First-principles data

At the GGA-PBEsol level, Sr2FeTaO6 in #225 (remark: doubtful: two programs disagree under PBEsol) shows a bulk modulus of 141 GPa.
At the GGA-PBEsol level, Sc2MnNiO6 in P21/c shows a largest atomic spin magnetic moment of 2.784 μ_B.
At the MACE-MPA-0 (machine-learned potential) level, Sn5Se6 in #12 shows a bulk modulus of 30 GPa.
According to GFN1-xTB (tight binding), Cu (+3% [001] uniaxial strain) has a strain energy E_s of 1.619 meV/atom and a uniaxial stress (tension positive) of 1.213 GPa.
According to r2SCAN meta-GGA, Mg2ZnCdO4 in #12 (keeping the Mg2ZnGeO4 lattice) has a ⟨d_NN⟩ of 2.114 Å and a ⟨d⟩ from the Cd site to its 6 NNs of 2.298 Å.
According to WC, simple cubic Si (remark: doubtful) has an average electron speed at the Fermi level of 13.03 10⁵ m/s.
According to MS0, GeSiO4 in #43 (+3% [001] uniaxial strain) has an electron effective mass of 0.49 m0.
According to HSE12, MgSc2O in #166 has a bulk modulus of 84 GPa.
At the PET-OMat-S (machine-learned potential) level, In4GaAs5 in #82 shows an enthalpy of formation of -0.2 eV/atom.
At the DFT-LDA level, SrAu2Ga2 in #129 (under 2 GPa) shows a density of states within about 0.2 eV of the Fermi energy of 0.425 states/eV per atom.
According to r2SCAN meta-GGA, Cs2TlAlCl6 in #225 (biaxially strained by +0.75% in the (111) plane) has an average volume per atom of 31 Å^3/atom.
According to r2SCAN meta-GGA, PtAlIn in P4/nmm (+2.25% uniaxial strain along [100], other dimensions held) has a calculated bandgap energy of 0.0 eV.
According to PET-OMat-S (machine-learned potential), TiNbCo2Cu in #136 has an enthalpy of formation of -0.1 eV/atom.
At the r2SCAN meta-GGA level, Cd2FeHgTe4 in #25 (+1.5% [010] uniaxial strain) shows a total magnetic moment per atom of 0.0 μ_B/atom.
As measured, MoO3 (orthorhombic alpha-MoO3, Pnma) has a smallest direct gap of 3.2 eV (nanostructure, diffuse reflectance spectroscopy). According to B1WC, MoO3-II in P21/m has a calculated minimum direct energy gap of 4.103 eV and a median of the energy distribution of optical transitions of 7.081 eV.
At the SCAN level, Mn2Al2Si in #164 shows a total magnetic moment per atom of 1.0 μ_B/atom.
At the r2SCAN meta-GGA level, Co7Ge in #225 shows a total magnetic moment per atom of 1.5 μ_B/atom.
According to PET-OMat-S (machine-learned potential), TiPt3Au2 in Cmmm has a minimum optical phonon frequency ω_min at the Γ point (imaginary modes negative) of 78.55 1/cm.
According to mBEEF, Nb2PtNi in #11 (remark: doubtful) has a density of states within about 0.2 eV of the Fermi energy of 0.895 states/eV per atom.
According to PET-OMat-S (machine-learned potential), Y2Pt6Al in #12 has a minimum optical phonon frequency ω_min at the Γ point (imaginary modes negative) of 52.27 1/cm.
At the WC level, SiSn in #156 shows a calculated bandgap energy of 0.2 eV.
According to r2SCAN meta-GGA, Nb2VNi in #40 (-1.6% [010] uniaxial strain) has a cell parameter a of 4.996 Å, a b lattice parameter of 6.850 Å, a c lattice constant of 6.994 Å, a density of 8.198 g cm⁻³, a ⟨d_NN⟩ of 2.508 Å and a distance from vanadium to the closest atom in its first coordination shell of 2.433 Å.
According to GGA-PBEsol, Sn3PbO8 in #6 (biaxially strained by +1% in the (001) plane) has an average volume per atom of 12 Å^3/atom.
At the GFN1-xTB (tight binding) level, MoCo3Si4 in R3 (+1% biaxial strain in the (0001) plane) shows an average volume per atom of 13 Å^3/atom.